According to r2SCAN+rVV10, α-GeS has an average volume per atom of 21 Å³/atom. In the lab, GeS (Pnma) shows a volume of 20.48 Å³/atom (diffraction).
At the SevenNet-0 (machine-learned potential) level, tetragonal NaBeSb (P4/nmm) shows a ΔEf of -0.2 eV/atom.
According to PBEsol, monoclinic LiCrS₂ (C2/m) has a ΔEf of -1.0 eV/atom.
According to rev-vdW-DF2, MoO3 (Cmcm) (-2% uniaxial strain along [100]) has a total energy per atom referenced to zero strain of 6.944 meV atom⁻¹ and a uniaxial stress (tension positive) of -8.141 GPa.